First-principles data

When MgPdRh2O6 (Cmmm) is calculated with r²SCAN, the atomic volume is 11.0 Å³ per atom.
When LiEuPSe4 (Ama2) is calculated with r²SCAN+rVV10, the atomic volume is 25.1 Å³ per atom.
We ran r²SCAN+rVV10 on Mg2In3Bi2 (C2/m) and found that its atomic volume is 26.8 Å³ per atom.
We ran r²SCAN+rVV10 on C2H16N2Na4O16P4Zn (P-1) and found that its atomic volume is 9.1 Å³ per atom. As measured, it has a volume of 9.41 Å³/atom (diffraction).
When CaGdO(BO3) (Pnma) is calculated with r²SCAN, the atomic volume is 13.2 Å³ per atom.
We ran r²SCAN+rVV10 on Y2AcIn3Te6 (C2/m) and found that its atomic volume is 35.2 Å³ per atom.
We ran r²SCAN on Y2In (P-62m) and found that its atomic volume is 29.6 Å³ per atom. Measurements on Y2In (P63/mmc) find a volume of 28.26 Å³/atom (diffraction).
We ran r²SCAN on RbWAsO6 (P312) and found that its atomic volume is 15.6 Å³ per atom.
When TiNb5 (Cmmm) is calculated with r²SCAN, the atomic volume is 17.9 Å³ per atom.
When Pd8In2Te (P4/mmm) is calculated with r²SCAN, the atomic volume is 16.9 Å³ per atom.
When Cu3Te2Se (Imm2) is calculated with r²SCAN, the atomic volume is 23.2 Å³ per atom.
When Na2CeCrF8 (P-1) is calculated with r²SCAN+U, the atomic volume is 13.7 Å³ per atom.
When K2ZnNiF6 (Fm-3m) is calculated with r²SCAN+U, the atomic volume is 13.1 Å³ per atom.
We ran r²SCAN on BaCaMgSn2 (I-4m2) and found that its atomic volume is 33.0 Å³ per atom.
When Ca4Rh4Si3 (C2/c) is calculated with r²SCAN, the atomic volume is 19.1 Å³ per atom.
We ran r²SCAN on Ba2Zn3InAl4 (P-4m2) and found that its atomic volume is 23.3 Å³ per atom.
When Nb2CuSi2 (C2/m) is calculated with r²SCAN, the atomic volume is 14.5 Å³ per atom.
When MgIrPtIn (F-43m) is calculated with r²SCAN, the atomic volume is 16.1 Å³ per atom.
When Y2BiNpO8 (Cmmm) is calculated with r²SCAN, the atomic volume is 14.8 Å³ per atom.
When Hf3FeN (Cmcm) is calculated with r²SCAN, the atomic volume is 15.6 Å³ per atom.
We ran r²SCAN on MgZr2Rh4Zn (R-3m) and found that its atomic volume is 15.7 Å³ per atom.
When KAgPS3 (C2/m) is calculated with r²SCAN+rVV10, the atomic volume is 23.6 Å³ per atom.
When Na2Pb3ZrTe6 (C2/m) is calculated with r²SCAN+rVV10, the atomic volume is 31.9 Å³ per atom.
When Rb2NbI4Cl2 (C2/m) is calculated with r²SCAN+rVV10, the atomic volume is 35.9 Å³ per atom.